First-principles data

| compound | space group | case | method | result | lab value |
|---|---|---|---|---|---|
| Y2PF3 | Cmmm | at 6 GPa | r²SCAN | electron effective mass 0.86 m0 | - |
| D022 NbPd₃ | No. 139 | biaxially strained by +1.6% in the (100) plane | PBE | mean atomic volume 15.8 A^3/atom | unstrained NbPd3 (I4/mmm): volume = 15.01 Å³/atom (diffraction) |
| Ga₄B₂N₃As₃ | No. 8 | lattice parameters set to Ga₄B₂N₃Sb₃ values | MS2 | near-Fermi-level density of states (DOS, window half-width ≈ 0.4 eV) 0.235 states/eV per atom | - |
| Mo₃Ru₆Ni | No. 156 | [11̄00] axis strained uniaxially by +1.5% | r²SCAN | near-Fermi-level density of states (DOS, window half-width ≈ 0.2 eV) 1.001 states/eV per atom | - |